DFT results

We ran HSEsol on SrCF (C2/m, no. 12) and found that its calculated band gap is 4.90 eV. When PtV₂Te₆ (C2/m, no. 12) is calculated with rev-vdW-DF2, the density of states within about 0.2 eV of the Fermi level is 0.709 states/eV per atom. We ran DFT-r2SCAN on Ga3Al2P2Sb3 (I-4m2) and found that its energy of formation is -0.32 eV per atom. When Cr₄Sn (I4/m, no. 87) is calculated with DFT-PBEsol, the energy of formation is 0.18 eV per atom. When AgInSiSe₄ (I4̄, no. 82) is calculated with DFT-r2SCAN, the lattice constant a is 5.807 Å, the lattice constant c is 10.81 Å, the density is 5.163 g/cm³ and the mean distance to the nearest neighbour is 2.392 Å. We ran DFT (LDA) on chalcopyrite AgInSe2 (I-42d) (+1% biaxial strain in the (110) plane) and found that its volume is 27.4 Å³ per atom. As measured, unstrained AgInSe2 (I-42d) has a volume of 27.27 Å³/atom (diffraction). We ran DD-r²SCANH on C₁₂H₈AgN₅O₃ (C2, no. 5) and found that its calculated band gap is 5.23 eV. When 15R-ZnS (R3m) (+1.5% biaxial strain in the (0001) plane) is calculated with DFT-r2SCAN, the lattice constant a is 3.865 Å, the lattice constant c is 46.32 Å, the density is 4.051 g/cm³, the mean distance to the nearest neighbour is 2.340 Å, the shortest distance from S to its first shell of neighbours is 2.337 Å and the longest distance from S to its first shell of neighbours is 2.355 Å. In experiments on unstrained ZnS (15R, R3m), a = 3.82, c = 46.8 Å (hexagonal axes). In experiments on unstrained ZnS (phase not stated), the density is 4.09 g/cm³ (Irtran 2). We ran MACE-MPA-0 (machine-learned potential) on Ta₄Fe₂NiPtSn₄ (I4̄, no. 82) and found that its volume is 18.3 Å³ per atom. When Ti₅Mo₃ (P4/mmm, no. 123) is calculated with EAM (force field), the volume is 16.7 Å³ per atom. We ran DFT-r2SCAN on Mn₃Fe₃PdNi (Cmcm, no. 63) and found that its net moment is 2.58 μB per atom. We ran r²SCAN+D4 on Cs₃Na₂Cl₃IBr (I4̄m2, no. 119) and found that its calculated smallest direct gap is 4.111 eV. We ran DFT-PBEsol on Sr₃Mn₂O₅ (Cmmm, no. 65) and found that its volume is 13.7 Å³ per atom. We ran r²SCAN+D3(BJ) on Sr3Ga3Ge2TaO14 (P321) (+1% biaxial strain in the (0001) plane) and found that its mean electron mass is 0.44 electron masses. When TaCoIr (P6₃/mmc, no. 194) is calculated with vdW-DF, the density of states within about 0.2 eV of the Fermi level is 0.737 states/eV per atom. When RhSnTe (P21/c) is calculated with r²SCAN+rVV10, the onset of strong absorption (10 per μm) is 0.983 eV, the reflectance at 589 nm is 50.28 %, the refractive index at 589 nm is 4.650, the extinction coefficient at 589 nm is 2.343, the refractive index at 193 nm is 1.255 and the extinction coefficient at 193 nm is 2.241.